First-principles data

Within HSE06+D3, monoclinic CdSbP [C2] is found to have a computed band gap of 0.68 eV.

Within r²SCAN+rVV10, K2Pb2O3 [I213] is found to have a computed band gap of 1.88 eV.

Within DFT-HSE06, orthorhombic BiSbS3 [Pnma] is found to have a computed band gap of 1.77 eV.

Within DFT-HSE06, orthorhombic Ni4SiP [Pnma] is found to have a computed band gap of 0.00 eV.

monoclinic K2Sb4O11 [C2/m] was studied in DFT-r2SCAN, where its computed band gap equals 2.84 eV.

Within an optimally tuned hybrid with spin-orbit coupling, orthorhombic Cd3Ba4Li2As6 [Cmcm] is found to have a computed band gap of 0.99 eV.

tetragonal ZnCd3Te4 [I-42m] was studied in G0W0 with spin-orbit coupling, where its computed band gap equals 1.75 eV.

Within evGW0, wurtzite-derived WZn3N4 is found to have a computed band gap of 3.96 eV. Experimentally, it has a band gap of 4.0 eV (powder, diffuse reflectance).

wurtzite-stannite ZnCu2SiS4 was studied in DFT-HSE06, where its computed band gap equals 2.64 eV. Measurements on it find an optical gap of 3.25 eV (orthorhombic wurtz-stannite, optical band edge).

monoclinic HgNa4O3 [C2/c] was studied in DFT-HSE06, where its computed band gap equals 2.64 eV.

triclinic K6Zn4O8 [P-1] was studied in DFT-HSE06, where its computed band gap equals 3.19 eV.

Within HSEsol, tetragonal Sn16Zn15PtSb32 [P-4] is found to have a computed band gap of 0.00 eV.

Within DFT-HSE06, Ag2S [Cmcm] is found to have a computed band gap of 1.86 eV. In the lab, Ag2S (P21/c) shows a band gap of 1.1 eV (approximate value).

Within DFT-r2SCAN, tetragonal GaCdCuS3 [P-4] is found to have a computed band gap of 0.92 eV.

Within DFT-HSE06, CrOF [Pmmn] is found to have a computed band gap of 4.09 eV.

Within DFT-r2SCAN, trigonal Al3Pt2 [P-3m1] is found to have a computed band gap of 0.00 eV.